CaZn2S2Se (space group #156) by mBJ => directionally averaged hole effective mass (harmonic mean) 0.622 m₀
ordered AlAs0.5Sb0.5 (space group #160), +0.75% isotropic strain within the (0001) plane by DFT (r2SCAN) => strain energy 1.245 meV atom⁻¹, ⟨σ_∥⟩ (tension positive) 1.031 GPa
KLiSnN2 (space group #115), under biaxial strain of +1% in the (100) plane, other dimensions fixed by DFT-PBEsol => directionally averaged hole effective mass (harmonic mean) 1.837 m₀, strain energy 1.184 meV atom⁻¹, ⟨σ_∥⟩ (tension positive) 1.309 GPa
K3TeF (space group #221), +2.4% isotropic strain within the (001) plane by PBE+D3 (remark: doubtful) => theoretical minimum vertical band gap 2.267 eV
SrMgH4 (space group #36), pressure: 4 GPa by DFT-PBE => longest Sr bond length in the first coordination shell 2.677 Å, relative volume change -8.986 %
In2GaN3 (space group #6) by PET-OMat-S (machine-learned potential) => VRH shear modulus G 67.74 GPa, Young's modulus (Voigt–Reuss–Hill average) 173.4 GPa
Li2HfWO6 (space group #146), +4.5% shear deformation between [0001] and [1-100] by DFT-PBE => theoretical minimum vertical band gap 3.158 eV
CoTlFeO4 (space group Pnma) by DFT (r2SCAN) => total magnetic moment per atom 0.3 μB/atom
RuCoIrNiSi8 (space group #25) by DFT-PBEsol => a-axis length 3.833 Å, b 5.590 Å, unit-cell edge length c 7.742 Å, D_calc 6.362 g/cc, mean nearest-neighbour distance 2.335 Å
rutile (TiO2), -0.75% isotropic strain within the (001) plane by DFT-PBEsol => V/N 10 Å3/atom; vs experiment: unstrained TiO2 (P42/mnm): volume 10.39 Å³/atom (diffraction)
BiAlO3 (space group #160) by revTPSS => ΔH_f -2.2 eV per atom
wurtzite CdS (space group #186) by DFT-PBEsol => C13 45.39 GPa, C33 95.71 GPa, C44 15.01 GPa, Hill-averaged Poisson ratio 0.371, speed of sound (longitudinal, polycrystalline) 4.188 km s⁻¹, shear sound speed (polycrystalline) 1.893 km s⁻¹; vs experiment: C13 51 GPa, C33 94.4 GPa (greenockite, single crystal, 298 K), C44 14.8 GPa (wurtzite), Poisson's ratio 0.38 (hexagonal, polycrystal, 293 K), longitudinal speed of sound 4.5 km/s (single crystal, 300 K, piezoelectrically active mode), transverse speed of sound 1800 m/s, or 1.8 km/s (hexagonal, class 6mm, piezoelectrically stiffened shear mode v4D)